PBEsol predicts that HfO2 [P42/nmc] has a cell volume per atom of 10.8 Å³ per atom. In experiments on HfO2 (P21/c), the volume is 11.53 Å³/atom (diffraction). r²SCAN predicts that BePbP2 [R3m] has a cell volume per atom of 21.2 Å³ per atom. PBEsol predicts that palladium aluminate (PdAl$_2$O$_4$) [Fd-3m, cubic] has a cell volume per atom of 10.2 Å³ per atom. LDA predicts that ZrMoS4 [Pmmn] has a cell volume per atom of 18.5 Å³ per atom. PBEsol predicts that Ti$_3$GeO$_8$ [C2/m, monoclinic] has a cell volume per atom of 10.1 Å³ per atom. r²SCAN gives ordered Al$_{0.25}$In$_{0.5}$Ga$_{0.25}$As$_{0.5}$P$_{0.5}$ [Cmm2, orthorhombic] a cell volume per atom of 24.2 Å³ per atom. PBE gives ScCu [R-3m, rhombohedral] a cell volume per atom of 17.4 Å³ per atom. Experimentally, ScCu (Pm-3m) has a volume of 17.26 Å³/atom (diffraction). r²SCAN gives Si$_2$GeO$_6$ [C222, orthorhombic] a cell volume per atom of 14.5 Å³ per atom. SevenNet-l3i5 (machine-learned potential) gives RuNi [P4/mmm, tetragonal] a cell volume per atom of 12.3 Å³ per atom. MACE-MPA-0 (machine-learned potential) predicts that ordered Na$_{0.5}$Li$_{0.5}$Ta$_{0.5}$Nb$_{0.5}$O$_3$ [C2, monoclinic] has a cell volume per atom of 13.5 Å³ per atom. RPBE predicts that ordered Si$_{0.5}$Ge$_{0.5}$O$_2$ [C222$_1$, orthorhombic] has a cell volume per atom of 15.0 Å³ per atom. MACE-MPA-0 (machine-learned potential) predicts that HfTa$_2$C$_3$ [P-3m1, trigonal] has a cell volume per atom of 11.5 Å³ per atom. PET-OMAD-S+D3(BJ) (machine-learned potential) predicts that cubic strontium titanium oxide [Pm-3m, cubic] has a cell volume per atom of 11.5 Å³ per atom. As measured, it has a volume of 11.85 Å³/atom (diffraction). PET-OMAD-S (machine-learned potential) predicts that face-centered cubic platinum has a cell volume per atom of 15.0 Å³ per atom. Experiment gives it a volume of 15.08 Å³/atom (diffraction). SevenNet-l3i5 (machine-learned potential) predicts that Ru2NiSi6 [Immm] (remark: doubtful: it relaxed to a cell whose proportions differ from the given one's by over 8%) has a cell volume per atom of 14.3 Å³ per atom. PBEsol predicts that CsGaSe$_3$ [P2$_1$/c, monoclinic] has a cell volume per atom of 31.6 Å³ per atom. Experiment gives it a volume of 32.34 Å³/atom (diffraction). rev-vdW-DF2 gives ordered W$_{0.5}$Mo$_{0.5}$Te$_2$ [Pmmn, orthorhombic] a cell volume per atom of 25.4 Å³ per atom. PBEsol gives ordered Hf$_{0.25}$Zr$_{0.25}$Ti$_{0.5}$O$_2$ [P-1, triclinic] a cell volume per atom of 11.4 Å³ per atom. PET-MAD-S 1.6 (machine-learned potential) predicts that InGa$_2$Al$_9$N$_{12}$ [P31m, trigonal] has a cell volume per atom of 11.0 Å³ per atom. MACE-MPA-0+D3(BJ) (machine-learned potential) gives ordered Mg$_{0.25}$Cd$_{0.25}$Zn$_{0.5}$O [Pm, monoclinic] a cell volume per atom of 13.1 Å³ per atom. r²SCAN predicts that Nb$_2$CN [Amm2, orthorhombic] has a cell volume per atom of 11.2 Å³ per atom. PET-OMat-S (machine-learned potential) gives Ga$_2$Al$_2$P$_3$N [Fmm2, orthorhombic] a cell volume per atom of 17.9 Å³ per atom. LDA predicts that scotlandite (lead(II) sulfite) has a cell volume per atom of 13.8 Å³ per atom. Experiment gives it a volume of 14.77 Å³/atom (diffraction). PET-OMAD-S (machine-learned potential) gives TaV4 [C2/m] a cell volume per atom of 13.9 Å³ per atom. MACE-MPA-0 (machine-learned potential) predicts that Al2InGa5As8 [Cm] has a cell volume per atom of 24.3 Å³ per atom. RPBE gives Li$_3$InGa [R3m, rhombohedral] a cell volume per atom of 18.1 Å³ per atom. PET-OMAD-S (machine-learned potential) gives CdGePAs [R3m] a cell volume per atom of 24.2 Å³ per atom. PBEsol gives wurtzite boron monophosphide a cell volume per atom of 11.5 Å³ per atom. Experimentally, BP (F-43m) has a volume of 11.77 Å³/atom (diffraction). EAM (force field) gives NiCu3 [C2/m] a cell volume per atom of 11.7 Å³ per atom. PBEsol predicts that Ir$_3$Rh [I4/mmm, tetragonal] has a cell volume per atom of 13.9 Å³ per atom. PBEsol gives Lu2SO2 [Ima2] a cell volume per atom of 16.0 Å³ per atom. PBE gives Al3Ga3As4Sb2 [Cm] a cell volume per atom of 25.7 Å³ per atom.